DFT results

At the HSE06 level, the point defect v_Te⁰ in cubic LiCu₃TiTe₄ (P-43m, No. 215) (periodic cell with 36 atoms) shows a calculated max. energy gap near E_F of 1.527 eV and a calculated energy gap between occupied and unoccupied states of 1.527 eV. Experiment gives undoped LiCu3TiTe4 (P-43m) a band gap of 1.34 eV (powder, diffuse reflectance).
According to PBEsol, a (0001) surface slab of CoCu₄ (roughly 10 Å in thickness, a {111} face of the cubic parent, outermost copper substituted with iron) has a mean density of states in a window of roughly ±0.2 eV centred on E_F of 1.074 states/eV per atom, a DOS spin polarization near E_F of -57.66 % and a largest atomic spin magnetic moment of 2.514 Bohr magnetons.
At the PBEsol level, trigonal Li₂MgNi₃H₉ (P-3m1, No. 164) shows a mean atomic volume of 6.8 Å3/atom.
According to evGW0@r²SCAN, Zn4As5P3 (P1) has a calculated energy band gap of 2.02 eV.
At the r2SCAN level, a 2D sheet of monoclinic TaWMoSe₆ (Cm, No. 8) (layer count 1) shows a mean density of states in a window of roughly ±0.2 eV centred on E_F of 0.439 states/eV per atom.
According to WC, Fe4PdPtB4 (P4/m) has a mean density of states in a window of roughly ±0.4 eV centred on E_F of 0.732 states/eV per atom, a DOS spin polarization near E_F of -29.82 % and a largest atomic spin magnetic moment of 2.028 Bohr magnetons.
According to PBE0@PBE, the (1 1 0) facet of β-cristobalite-type GeO₂ (I-42d, No. 122) (5.4 Å thin film) has a calculated direct gap E_g,dir of 5.085 eV. When bulk GeO2 (rutile, P42/mnm) is measured, the band gap is 4.68 eV (10 K, optical absorption).
According to PBEsol, a (100) surface slab of HfWO₄ (approximately 10 Å in thickness, {110}-oriented in the parent tetragonal frame, sulfur in place of the outermost oxygen) has a work function of 5.24 eV.